DFT results

| Crystal | Space group | Case | lab value | Theory | Remark | Result |
|---|---|---|---|---|---|---|
| Cd2AsI | No. 160 | - | - | PBE+D3(BJ) | without LO-TO splitting | highest Γ-point phonon frequency 207 1/cm |
| ordered Cd0.5Hg0.5O | No. 123 | (001) plane strained biaxially by +2.4%, remaining dimensions unchanged | - | MACE-MPA-0 (machine-learned potential) | - | energy difference ΔE with respect to the unstrained lattice 12.04 meV per atom; half-trace of the in-plane stress tensor (compression negative) 5.265 GPa |
| SiS2 | No. 154 | - | - | PBEsol | - | elastic stiffness constant C33 111.5 GPa; elastic stiffness constant C44 26.11 GPa; VRH Poisson's ratio 0.290; longitudinal wave velocity of the polycrystalline aggregate 4.853 km s⁻¹; transverse sound velocity vt of the polycrystalline aggregate 2.638 km s⁻¹; elastic-constant Debye temperature TD 317.3 K |
| Bi2InSbS6 | R3m | - | - | r2SCAN+rVV10 | - | calculated Eg 0.84 eV |
| SnSi3O8 | Pmmm | - | - | PBE | - | total-energy difference E − E(ordered Immm) 46.61 meV per atom |
| Cd3Mg3SeTe5 | Cm | - | - | PBEsol | - | calculated lowest direct band-gap energy E_dir 1.155 eV |
| ordered Sc0.5Al0.5N | No. 166 | - | - | PBEsol | - | unit-cell edge length a 3.033 angstrom; unit-cell parameter c 14.70 angstrom; theoretical density 4.252 g/cm^3; average nearest-neighbor distance 2.111 angstrom |
| Pb3Si3P8 | No. 174 | - | - | PET-OMat-S (machine-learned potential) | - | lowest q = 0 optical phonon frequency ν_opt (minus sign if imaginary) -93.90 1/cm |
| ordered PbZr0.5Ti0.5O3 | No. 38 | - | - | PBE | - | unit-cell edge length a 4.026 angstrom; b lattice parameter 8.028 angstrom; unit-cell parameter c 8.880 angstrom; theoretical density 7.515 g/cm^3; average nearest-neighbor distance 2.039 angstrom; shortest Pb nearest-neighbour distance 2.450 angstrom |
| ordered PbHf0.5Ti0.5O3 | No. 99 | - | - | PBE | - | static dielectric constant 106.0 |
| Mn2CoNi | No. 10 | (001) plane strained biaxially by -1.2% | - | MEAM (force field) | - | atomic volume 11.4 Å^3/atom |
| rock-salt AgCl | - | - | highest zone-centre phonon 105 cm⁻¹ (290 K, far-infrared reflection) | r2SCAN+D3(BJ) | without LO-TO splitting | highest Γ-point phonon frequency 129 1/cm |
| Cs2HgCl4 | No. 4 | - | - | HSE06@PBE | - | calculated lowest direct band-gap energy E_dir 4.347 eV |
| MgGeZn2O4 | No. 6 | - | - | MACE-MPA-0 (machine-learned potential) | without LO-TO splitting | highest Γ-point phonon frequency 558 1/cm |
| Y2PbTiO6 | No. 155 | - | - | PBEsol | - | average electron effective mass 2.47 m₀ |
| Fe2PtNi9 | P4/mmm | - | - | PET-OMat-S (machine-learned potential) | without LO-TO splitting | highest Γ-point phonon frequency 277 1/cm |
| CdHg2Te3 | C2 | -1.5% uniaxial strain along [100] | - | MACE-MPA-0 (machine-learned potential) | - | atomic volume 33.7 Å^3/atom |
| Gd3ZnC | No. 221 | - | - | SevenNet-0 (machine-learned potential) | - | lowest q = 0 optical phonon frequency ν_opt (minus sign if imaginary) 54.95 1/cm |
| HfZrO4 | Pc | +1.5% biaxial strain in the (100) plane, other dimensions held | - | SevenNet-l3i5 (machine-learned potential) | - | energy difference ΔE with respect to the unstrained lattice 6.371 meV per atom; half-trace of the in-plane stress tensor (compression negative) 5.361 GPa |
| InSe | - | atomically thin sheet, +3% in-plane biaxial strain | - | PBE+D3(BJ) | - | ionization potential 5.85 eV |
| InSn3 | Fm-3m | +1.6% uniaxial strain along [111] | - | PBEsol | - | calculated Eg 0.00 eV |
| ordered Y3Sc0.5Ga0.5N4 | No. 12 | - | - | SevenNet-l3i5 (machine-learned potential) | - | enthalpy of formation -1.49 eV per atom |
| KBSi2O6 | P212121 | at 3 GPa | - | HSE03 | - | calculated lowest direct band-gap energy E_dir 7.403 eV |
| ordered InAl0.5Ga0.5O3 | No. 146 | (0001) plane strained biaxially by -1% | - | PBE | - | energy difference ΔE with respect to the unstrained lattice 2.987 meV per atom; half-trace of the in-plane stress tensor (compression negative) -4.112 GPa |